Sr2ZnP2 (Cmc21), electrons | r²SCAN + SOC | largest ratio of power factor to scattering time at room temperature with a thermopower of at least 100 μV/K in magnitude: 6.0 ×10¹⁰ W/(m K² s) | largest ratio of power factor to scattering time at 600 K with a thermopower of at least 100 μV/K in magnitude: 16 ×10¹⁰ W/(m K² s)
CsSr(N3)3 (C2/c) | r²SCAN | rms displacement of N along the a axis at 298 K: 0.155 angstrom | rms displacement of N along the b axis at 298 K: 0.132 angstrom | u$_{rms}$,∥c(N, 298 K): 0.147 angstrom
trigonal KNaTeO3·3H2O (P31c), conduction electrons | HSE06 + SOC | S at carrier concentration 1e+18 cm⁻³ and T = 600 K: -710 uV/K | S at carrier concentration 1e+19 cm⁻³ and T = 600 K: -511 uV/K | S at carrier concentration 1e+20 cm⁻³ and T = 600 K: -314 uV/K | S at carrier concentration 1e+21 cm⁻³ and T = 600 K: -120 uV/K
Bi2Se2S (Immm), electrons | r²SCAN + SOC (remark: The undoped crystal's own electrons and holes change the coefficient by 10 μV/K or more up to 10¹⁸ per cm³ at 300 K, up to 10¹⁹ at 600 K and up to 10²⁰ at 900 K, and the second set's often at heavier doping and lower temperature too. Those values hang on the gap, and on giving electrons and holes the same relaxation time. r2SCAN usually makes a gap too narrow. HSE06 gives these bands a gap of 0.10 eV) | maximum power factor divided by relaxation time at room temperature: 15 ×10¹⁰ W/(m K² s) | maximum power factor divided by relaxation time at 600 K: 48 ×10¹⁰ W/(m K² s) | maximum power factor divided by relaxation time at 900 K: 86 ×10¹⁰ W/(m K² s)
Heusler AlTiCo$_{2}$ | r²SCAN | root-mean-square displacement of Co along one axis at 298 K: 0.061 angstrom | root-mean-square displacement of Ti along one axis at 298 K: 0.057 angstrom | root-mean-square displacement of Al along one axis at 298 K: 0.063 angstrom
indium monoxide (I4/mmm) | HSE | high-frequency dielectric constant: 4.78 | index of refraction: 2.19 | refractive index anisotropy (Δn): 0.364 | sub-bandgap reflectance: 0.139 | optical polarizability: 4.85 Å³ per formula unit
BiYCa$_{2}$O$_{6}$ (R3) | r²SCAN | calculated minimum vertical gap between the valence and conduction bands: 2.97 eV | calculated energy gap including spin-orbit interaction: 2.81 eV
Bi$_{3}$O$_{4}$F (R$\bar{3}$m), hole-type charge carriers | r²SCAN + SOC | S at carrier concentration 1e+18 cm⁻³ and T = 300 K: 720 uV/K | S at carrier concentration 1e+19 cm⁻³ and T = 300 K: 522 uV/K | S at carrier concentration 1e+20 cm⁻³ and T = 300 K: 327 uV/K | S at carrier concentration 1e+21 cm⁻³ and T = 300 K: 149 uV/K
magnesium selenide (R3m) | r²SCAN+rVV10 | formation energy from the elements: -1.45 eV atom⁻¹; vs lab value: MgSe (phase not stated): formation enthalpy -272.9 kJ/mol
n = 3 Ruddlesden–Popper Ti$_{3}$Sr$_{4}$O$_{10}$ | r²SCAN (remark: without LO-TO splitting) | maximum zone-center phonon frequency (no LO-TO splitting): 737 cm-1
In$_{2}$BiSbO$_{8}$ (Cmmm) | r²SCAN | ω$_{LO}$,max: 738 cm-1
Ag2HgGeS4 (Pc) | r²SCAN | C44: 12.9 GPa | C55: 14.2 GPa | C66: 12.9 GPa | C15: 1.0 GPa | C25: 0.1 GPa | C35: 0.6 GPa
β-SnF2 (P212121) | r²SCAN | high-frequency dielectric constant: 3.24 | vibrational part of the static dielectric constant: 10.3 | index of refraction: 1.80 | refractive index anisotropy (Δn): 0.022 | sub-bandgap reflectance: 0.082 | optical polarizability: 5.59 Å³ per formula unit
niobium diboride (I4$_{1}$/amd) | r²SCAN | phonon cutoff energy: 97 meV
MgAgAs-type NiErSb, calculated at 300 K | r²SCAN | median free path of the heat carriers: 36 nm | median group speed of heat-conducting phonon modes: 2.4 km/s | median lifetime of the phonons responsible for heat conduction: 17 ps
ZrPtBa$_{2}$O$_{6}$ (Fm$\bar{3}$m), hole-type charge carriers | r²SCAN + SOC | S at carrier concentration 1e+18 cm⁻³ and T = 900 K: 815 uV/K | S at carrier concentration 1e+19 cm⁻³ and T = 900 K: 616 uV/K | S at carrier concentration 1e+20 cm⁻³ and T = 900 K: 418 uV/K | S at carrier concentration 1e+21 cm⁻³ and T = 900 K: 221 uV/K
Ir$_{2}$RhSc$_{4}$ (R$\bar{3}$m) | r²SCAN | temperature coefficient of resistance (TCR) at room temperature: 0.37 % per K | specific electrical resistance at 77 K: 3.4 μΩ·cm | lowest 8 nm nanowire resistivity among the three axes at room temperature: 40 μΩ·cm | 300 K current-weighted mean free path of conduction electrons: 7.6 nm | Drude momentum relaxation time at room temperature: 15 fs | electronic contribution to the thermal conductivity at room temperature (Wiedemann–Franz law): 32 W/m-K
trigonal dysprosium trihydride, hole-type charge carriers | r²SCAN + SOC (remark: The undoped crystal's own electrons and holes change the coefficient by 10 μV/K or more up to 10¹⁹ per cm³ at 300 K, up to 10¹⁹ at 600 K and up to 10²⁰ at 900 K, and the second set's often at heavier doping and lower temperature too. Those values hang on the gap, and on giving electrons and holes the same relaxation time. r2SCAN can close a real gap. In the DFT code and without spin-orbit coupling, HSE06 gives these bands a gap of 0.22 eV) | largest ratio of power factor to scattering time at 600 K with a thermopower of at least 100 μV/K in magnitude: 5.3 ×10¹⁰ W/(m K² s) | largest ratio of power factor to scattering time at 900 K with a thermopower of at least 100 μV/K in magnitude: 11 ×10¹⁰ W/(m K² s)
Bi3SeS3 (P21/m), holes | HSE06 + SOC | S at carrier concentration 1e+18 cm⁻³ and T = 600 K: -5 uV/K | S at carrier concentration 1e+19 cm⁻³ and T = 600 K: -5 uV/K | S at carrier concentration 1e+20 cm⁻³ and T = 600 K: -5 uV/K | S at carrier concentration 1e+21 cm⁻³ and T = 600 K: -15 uV/K
Al$_{2}$Cu$_{2}$SeS$_{3}$ (C2) | r²SCAN | root-mean-square displacement of Cu along one axis at 0 K: 0.053 angstrom | root-mean-square displacement of Al along one axis at 0 K: 0.051 angstrom | root-mean-square displacement of Se along one axis at 0 K: 0.041 angstrom | root-mean-square displacement of S along one axis at 0 K: 0.049 angstrom
CrGaS$_{3}$ (C2/c) | r²SCAN | rms displacement of Ga along the a axis at 298 K: 0.088 angstrom | rms displacement of Ga along the b axis at 298 K: 0.083 angstrom | u$_{rms}$,∥c(Ga, 298 K): 0.082 angstrom | rms displacement of Cr along the a axis at 298 K: 0.076 angstrom | rms displacement of Cr along the b axis at 298 K: 0.072 angstrom | u$_{rms}$,∥c(Cr, 298 K): 0.071 angstrom
lithium orthotitanate (Cmcm), n-type carriers | r²SCAN + SOC (remark: The electrons are so heavy that they may hop rather than move in bands, which the calculation assumes) | maximum power factor divided by relaxation time at room temperature: 8.8 ×10¹⁰ W/(m K² s) | maximum power factor divided by relaxation time at 600 K: 9.8 ×10¹⁰ W/(m K² s) | maximum power factor divided by relaxation time at 900 K: 8.6 ×10¹⁰ W/(m K² s)
YAg2SbS4 (P2/m) | r²SCAN + SOC (remark: The undoped crystal's own electrons and holes change the coefficient by 10 μV/K or more up to 10¹⁸ per cm³ at 600 K and up to 10¹⁹ at 900 K, and the second set's often at heavier doping and lower temperature too. Those values hang on the gap, and on giving electrons and holes the same relaxation time. r2SCAN usually makes a gap too narrow. HSE06 gives these bands a gap of 0.79 eV) | intrinsic thermopower along the third most conductive direction at room temperature: -97 uV/K | intrinsic thermopower along the third most conductive direction at 600 K: 34 uV/K | intrinsic thermopower along the third most conductive direction at 900 K: 40 uV/K
C$_{10}$H$_{10}$CuN$_{6}$O$_{6}$ (P$\bar{1}$) | HSE | high-frequency dielectric constant: 2.69 | index of refraction: 1.64 | refractive index anisotropy (Δn): 0.240 | sub-bandgap reflectance: 0.059 | optical polarizability: 29.8 Å³ per formula unit
Al$_{9}$HfSc$_{2}$ (P4/mmm) | PBEsol + SOC | superconducting critical temperature T$_{c}$ at μ* = 0.10: 0.00 K | superconducting critical temperature T$_{c}$ at μ* = 0.16: 0.00 K
luzonite-type Ga$_{3}$InAs$_{4}$ | r²SCAN+rVV10 and r²SCAN | average high-frequency dielectric constant ε$_{∞}$: 12.05
WAgSbO$_{6}$ (P$\bar{3}$1c), calculated at 300 K | r²SCAN | phonon thermal conductivity (κ$_{ph}$): 2.2 W/m-K | κ$_{L}$ (isotopically pure): 2.2 W/m-K | lattice thermal conductivity including grain-boundary scattering (100 nm grains): 1.9 W/m-K | thermal diffusivity of the lattice: 0.95 mm²/s | isochoric heat capacity per unit volume: 2.32 MJ/(m³ K) | anharmonic phonon linewidth as a percentage of phonon frequency (weighted by heat capacity): 3.2
beta-cobalt aluminide | r²SCAN | maximum phonon frequency: 438 cm-1 | phonon band centre: 283 cm-1 | Debye temperature from the first moment of the phonon density of states: 543 K | max. phononic bandgap width: 29 cm-1 | phonon zero-point energy E$_{ZP}$: 52.6 meV per atom | gravimetric heat capacity at constant volume (298 K): 0.494 kJ/(kg K); vs lab value: Debye temperature 630 K (calorimetric, adiabatic low-temperature calorimetry)
lithium orthoniobate (Pmn2$_{1}$) | r²SCAN | C44: 38.4 GPa | C55: 44.4 GPa | C66: 32.7 GPa
rock-salt PrN (Fm-3m) | r²SCAN + SOC (remark: The undoped crystal's own electrons and holes change the coefficient by 10 μV/K or more up to 10¹⁹ per cm³ at 300 K, up to 10²⁰ at 600 K and up to 10²⁰ at 900 K, and the second set's often at heavier doping and lower temperature too. Those values, of which some even have their sign reversed, hang on the gap, and on giving electrons and holes the same relaxation time. r2SCAN usually makes a gap too narrow. In the DFT code and without spin-orbit coupling, HSE06 gives these bands a gap of 0.54 eV) | intrinsic Seebeck coefficient at room temperature with DOS scattering: -124 uV/K | intrinsic Seebeck coefficient at 600 K with DOS scattering: -96 uV/K | intrinsic Seebeck coefficient at 900 K with DOS scattering: -86 uV/K
3R-tungsten disulphide (R3m), calculated at 300 K | r²SCAN+rVV10 | phonon thermal conductivity (κ$_{ph}$): 130 W/m-K | κ$_{L}$ (isotopically pure): 180 W/m-K | lattice thermal conductivity including grain-boundary scattering (100 nm grains): 31 W/m-K | thermal diffusivity of the lattice: 68 mm²/s | isochoric heat capacity per unit volume: 1.93 MJ/(m³ K) | anharmonic phonon linewidth as a percentage of phonon frequency (weighted by heat capacity): 0.14; vs lab value: WS2 (P63/mmc): thermal conductivity 53 W/(m K) (bilayer)
sodium hexafluoroarsenate (Fm$\bar{3}$m) | r²SCAN (remark: has imaginary modes; without LO-TO splitting) | maximum zone-center phonon frequency (no LO-TO splitting): 694 cm-1